First-principles data

zinc telluride (ZnTe) in P63mc, no. 186, (10-10) face, 11.1 Å film | DFT-LDA | ionisation energy 5.32 eV; vs measured: ZnTe (phase not stated): ionisation energy = 5.76 eV (photothreshold)
PbSnSSe in R3m, no. 160, (11-20) face, 8.5 Å film | DFT (PBE) | theoretical Eg (direct) 1.177 eV
IrCoAl2, (110)-oriented film, about 8 Å thick, with Ti for the outermost Al | DFT (PBEsol) | density of states within about 0.2 eV of the Fermi energy 0.788 states/eV per atom
Hf2ZrSe6 in P-3m1, no. 164, neutral V(Zr) defect, 36-atom cell | PBE+D3(BJ) (remark: doubtful: the moment doesn't fit the electron count, so bands are partly filled on this k-mesh) | theoretical E_LUMO − E_HOMO 0.000 eV
SnSi2CGe2 in Imm2, no. 44, (100) face, 7.5 Å film | DFT-LDA | E_vac − EF 5.00 eV
GaAl3O6 in R3, no. 146 | DFT-LDA | theoretical widest DOS gap near the Fermi level EF 4.793 eV | theoretical E_LUMO − E_HOMO 4.793 eV; vs measured: GaAl3O6 (alloy, R-3c): band gap = 7.88 eV (film, XPS energy-loss onset)
SnSi4C3Ge2 in R3m, no. 160 | SevenNet-0 (machine-learned potential) | enthalpy of formation 0.33 eV/atom
TiSiC2 in P3m1, no. 156, P(C) defect (site 2 of 8), 1 in 24 | DFT-LDA (remark: doubtful) | total magnetization of the cell 0.000 μ_B | highest spin moment of any atom 0.000 μ_B
rock-salt ScN in Fm-3m, (001) surface, 4.5 Å film | DFT (PBEsol) | electron affinity χ 2.99 eV
Hf3S3Te2Se, 2D form | DFT (PBE) | avg. NN distance rNN 2.647 angstrom | thickness between the outermost atoms 3.232 angstrom | cell parameter a 6.545 angstrom | avg. distance from Te to its 3 NNs 2.907 angstrom | avg. distance from Se to its 3 NNs 2.686 angstrom
SnSiGe2 in P3m1, no. 156, Sb(Ge) defect (next to 1 Ge and 3 Sn), 1 in 18 | DFT (PBEsol) | cell parameter a 4.125 angstrom | c-axis length 6.830 angstrom | average of the 4 shortest interatomic distances from the doping site 2.734 angstrom | change in cell volume per atom 1.350 %
In3PAsSb in Cm, (010) surface, 6.6 Å film | DFT (PBE) | ionisation energy 4.89 eV